Q: What does DFT (r2SCAN) give for perovskite SmVO₃ (bands: r2scan)?
A: The bandwidth W of the frontier d states is 1.87 eV, the t_max (frontier d bands) is 0.226 eV and the on-site energy spread within the frontier d manifold is 0.17 eV.

Q: What does DFT (r2SCAN) give for FeB-type YCu in Pnma?
A: The rigidity modulus is 25 GPa and the Young's modulus (Y) is 67 GPa.

Task: estimate the DFT (r2SCAN) result for Ti₃Nb₁₃ in Amm2.
Answer: D_calc 7.85 g/cm³, formation energy with respect to competing phases 23 meV/atom, energy of cohesion 6.08 eV atom⁻¹ and DOS(E_F) 1.50 per eV per atom

Task: estimate the vdW-DF3-opt2 result for Bi2OSe2 in P4/nmm.
Answer: D_calc 8.13 g/cm³ and formation energy with respect to competing phases 36 meV/atom

Q: What does DFT (r2SCAN) give for BaSr₃SbAsO in I4mm?
A: The average volume per atom is 30.5 A^3/atom.

Task: estimate the diffusion Monte Carlo on cohesion (with LDA's fixed nodes, against r2SCAN) result for CsAsCl₄ in P2₁.
Answer: cohesive energy correction ΔE_coh from diffusion quantum Monte Carlo 0.01 eV atom⁻¹

Q: What does DFT (r2SCAN) give for Mn₅Ga₂Al in I4/mmm?
A: The average volume per atom is 14.0 A^3/atom.

In experiments on SiC (cubic, F-43m), the ionisation energy is 7 eV (photoemission threshold).
Q: What does DFT (r2SCAN) give for the (112̄0) 8H-SiC surface?
A: The ionization potential (IP) is 5.56 eV.

Q: What does DFT (r2SCAN) give for the (213̄0) AlN surface?
A: The specific surface energy is 2.53 J/m2.

Q: What does DFT (r2SCAN) give for the (11̄1) MgSb₂(PO₄)₂(OH)₂ surface in P1 (remark: may be polar)?
A: The specific surface energy is 0.60 J/m2.

As measured, LaNiGa (P21/c) has a volume of 20.64 Å³/atom (diffraction).
Q: What does DFT (r2SCAN) give for LaNiGa in Pnma?
A: The average volume per atom is 19.6 A^3/atom.

Q: What does derived from diffusion Monte Carlo on cohesion (with LDA's fixed nodes) and from the RPA on formation and cohesion (on r2SCAN's orbitals) give for barite-type CaSO₄?
A: The cohesive-energy deficit in the random-phase approximation (RPA) is 0.30 eV atom⁻¹.

Q: What does DFT (r2SCAN) give for LiIr₃ in Imm2?
A: The theoretical VBM–CBM gap is 0.00 eV.

Task: estimate the DFT (r2SCAN) result for the (213̄1) LaIrSn surface in P6̄2m.
Answer: specific surface energy 1.13 J/m2

Task: estimate the DFT (r2SCAN) result for TaVO₄ in I4₁md.
Answer: μ_0M_s 0.35 T and energy gain of the FM state over the most stable alternative spin configuration 10 meV per magnetic atom

Q: What does DFT (r2SCAN) give for NaYZrS₄ in P2/m?
A: The average volume per atom is 24.2 A^3/atom.

Q: What does DFT (r2SCAN) give for Cu2ZrSn in P63/mmc?
A: The bulk modulus K is 128 GPa.

Task: estimate the DFT (r2SCAN) result for Sr2O(CN2) in Pnma.
Answer: rigidity modulus 25 GPa and Young's modulus (Y) 66 GPa

Task: estimate the DFT (r2SCAN) result for the (101̄4) AlTiN₂ surface in R3̄m.
Answer: E_vac − E_F 2.68 eV

Q: What does DFT (r2SCAN) give for Ti3Co2Ga3 in P-62m?
A: The rigidity modulus is 84 GPa and the Young's modulus (Y) is 212 GPa.

Q: What does hybrid DFT (HSE06) give for Sr(N₃)₂ in Fddd?
A: The theoretical E_g (direct) is 5.00 eV.

Task: estimate the r2SCAN+rVV10 result for Al₂SeS₂ in Cc.
Answer: E_form -1.16 eV atom⁻¹

Task: estimate the DFT (r2SCAN) result for the (110) KFe₂GeN surface in Cmcm.
Answer: specific surface energy 0.83 J/m2

Q: What does r2SCAN+rVV10 give for TmCoBr in P-3m1?
A: The D_calc is 7.47 g/cm³, the formation energy with respect to competing phases is -43 meV/atom and the DOS(E_F) is 0.20 per eV per atom.